First-principles data

CdVO3 (Cmcm), relaxed from Cmcm by r2SCAN -> unit-cell parameter a 5.534 Å, b lattice parameter 11.09 Å, length of lattice vector c 5.312 Å, density 4.308 g/cc, ⟨d_NN⟩ 1.867 Å, shortest distance between cadmium and a neighbouring atom 2.128 Å
Ge4SSe3 (Pm), +1% biaxial strain in the (001) plane by rev-vdW-DF2 -> electron band mass 0.25 m_0
AgIn2Bi (P4/mmm) by PBE -> V/N 26.4 Å^3/atom
VSiC2 (P63mc), -1.5% uniaxial deformation along [1-100] by PBEsol -> V/N 10.7 Å^3/atom
K2WF4Cl2 (P4/mmm) by MACE-MPA-0 (machine-learned potential) -> lowest optical-branch frequency at the BZ center (negative for an imaginary mode) 11.07 cm^-1
CrSi2 (I4/mmm) by PBE -> enthalpy of formation -0.37 eV atom⁻¹ [expt.: CrSi2 (P6222): formation enthalpy = -23.1 kcal/mol (298 K)]
Mg5ZnO6 (Cm) by r2SCAN (remark: doubtful: it includes the strain energy of another functional's geometry) -> enthalpy of formation -2.69 eV atom⁻¹
NbMoRuCo (Pmmm), -1.2% biaxial strain in the (001) plane by LDA -> density of states N(E) averaged over approximately E_F ± 0.2 eV 1.053 states/eV per atom, mean carrier speed at the Fermi energy 4.401 10⁵ m/s
ZrWGe2Si2 (C2) by r2SCAN -> V/N 15.9 Å^3/atom
layered LiTiO2 by PBEsol -> density of states N(E) averaged over approximately E_F ± 0.2 eV 0.392 states/eV per atom, mean carrier speed at the Fermi energy 3.902 10⁵ m/s
NiAs-type MoN (P63/mmc), -1.5% uniaxial strain along [1-100] by PET-OMAD-S (machine-learned potential) -> lowest optical-branch frequency at the BZ center (negative for an imaginary mode) 175.3 cm^-1
CdGeAs4P2 (P-6m2), at 3 GPa by PBEsol (remark: doubtful) -> density of states N(E) averaged over approximately E_F ± 0.2 eV 0.318 states/eV per atom
SnI2, sheet by rSCAN -> electron affinity 3.70 eV
Ti5MoC6 (C2/m) by PBEsol -> enthalpy of formation -0.81 eV atom⁻¹
V3Mo2N5 (R-3m) by PET-OMat-S (machine-learned potential) (remark: without LO-TO splitting) -> ω_max(Γ) 584 cm^-1
BiTiO3 (Pm-3m), at 4 gigapascals by PBEsol -> unit-cell parameter a 3.896 Å, density 8.560 g/cc, ⟨d_NN⟩ 2.109 Å
CuGaSTe (I212121), (010) in-plane biaxial strain of -2.4% by PBE (remark: doubtful: the gap is so narrow that the bands may be inverted) -> hole conductivity effective mass (directional harmonic mean) 0.125 m_0
B1 vanadium carbide, at 20 gigapascals by MS2 -> V/N 8.4 Å^3/atom [expt.: VC (Fm-3m) at ambient pressure: volume = 9.14 Å³/atom (diffraction)]
Sn3SiO8 (R-3), (0001) in-plane biaxial strain of -0.5% by PBEsol -> energy difference ΔE with respect to the unstrained lattice 0.995 meV per atom, average in-plane stress (tensile positive) -2.721 GPa
Fe2GaAs (P21), (001) in-plane biaxial strain of +2% by LDA -> V/N 12.1 Å^3/atom
Si (I-43m), +3.6% uniaxial strain along [001] by Stillinger-Weber (force field) -> V/N 22.8 Å^3/atom [expt.: unstrained Si (Fd-3m): volume = 20.02 Å³/atom (300 K, diffraction)]
HfTaGe2 (P4/mmm) by PBEsol -> density of states N(E) averaged over approximately E_F ± 0.2 eV 0.494 states/eV per atom, mean carrier speed at the Fermi energy 5.083 10⁵ m/s, G_VRH 62.44 GPa, E_Hill 163.9 GPa, elastic stiffness coefficient c11 226.3 GPa, elastic stiffness coefficient c12 169.0 GPa
Y10NiHg3 (P63/mmc) by PBE -> V/N 27.8 Å^3/atom
In4PAs3 (R3m) by GFN1-xTB (tight binding) -> V/N 27.7 Å^3/atom
HgInGaSe4 (Aem2), at 2 gigapascals by MACE-MPA-0 (machine-learned potential) -> V/N 27.2 Å^3/atom
germanium by r2SCAN -> calculated bandgap 0.35 eV
AgCuPdSn (R3m) by PBEsol -> density of states N(E) averaged over approximately E_F ± 0.2 eV 0.332 states/eV per atom
potassium fluoride (Fm-3m), -1% uniaxial deformation along [001] by r²SCAN+D3(BJ)-ATM -> energy difference ΔE with respect to the unstrained lattice 0.476 meV per atom, uniaxial stress (tension positive) -0.836 GPa
GeSi2N4 (R3m), at 4 gigapascals by PBEsol -> V/N 8.8 Å^3/atom
Cu3Au-type Pt3Pb by PBE -> density 18.69 g/cc, ⟨d_NN⟩ 2.920 Å, unit-cell parameter a 4.129 Å, average nearest-neighbor distance at the 12-coordinate Pb site 2.920 Å [expt.: a = 4.05 Å (AuCu3 I type (L1_2))]
Zn4GeSiO8 (I-4), uniaxial ε_[110] = +2%, ε_⊥ = 0 by PBE -> ⟨d_NN⟩ 1.800 Å, shortest Ge–X distance (X in the first shell) 1.782 Å, d_max from Ge to its first coordination shell 1.785 Å
In2GaPSb2 (Imm2), shear strain of +1.8% between the [100] and [001] directions by PBE -> ⟨d_NN⟩ 2.595 Å, shortest In–X distance (X in the first shell) 2.585 Å, d_max from In to its first coordination shell 2.867 Å